Simulation summary

CaUO2(SeO3)2 (P-1) by HSE06+D3 => calculated band gap 3.82 eV
In3 Sc7 (Immm) by r2SCAN => calculated band gap 0.00 eV
defect chalcopyrite zinc gallium sulfide by DD-RSH-CAM with spin-orbit coupling => calculated band gap 4.11 eV
Ba2 O6 Sr1 Te1 (R-3) by HSE06 => calculated band gap 5.28 eV
strontium disulfide (I4/mcm) by HSE06 => calculated band gap 2.35 eV [experimental value: SrS2 (C2/c): band gap = 2.47 eV (nanostructure, diffuse reflectance)]
Ag1 Ca1 O4 V1 (Pnma) by DD-r2SCANH with spin-orbit coupling => calculated band gap 4.71 eV
BaDy2PdO5 (P4/mbm) by HSE06 (remark: 4f levels left out) => calculated band gap 4.01 eV
ZrSn7O16 (Immm) by HSE06 => calculated band gap 3.36 eV
Cd4SeS3 (R3m) by HSE06 => calculated band gap 1.68 eV
Ca5Sn2As6 (Pbam) by HSE06 => calculated band gap 0.81 eV
magnesiochromite (magnesium chromite) by HSE06 => calculated band gap 4.75 eV [experimental value: MgCr2O4 (Fd-3m): optical gap = 1.95 eV (nanostructure, diffuse reflectance)]
Mg3 N1 Sb1 (Pm-3m) by HSE06 => calculated band gap 1.43 eV [experimental value: Mg3 N1 Sb1 (Pm-3m): smallest direct gap = 1.3 eV (film, 295 K, optical absorption onset)]
Ge1 O6 Se2 (P21/c) by r2SCANh => calculated band gap 5.75 eV [experimental value: band gap = 5.27 eV (powder, optical diffuse reflectance)]
Al1 Ge1 O5 Y1 (Pbam) by DD-r2SCANH with spin-orbit coupling => calculated band gap 7.52 eV
Co8 Hf3 Sc1 (R3m) by r2SCAN => calculated band gap 0.00 eV
Ag2 Hg1 S2 Se2 Sn1 (C2) by HSE06 => calculated band gap 0.75 eV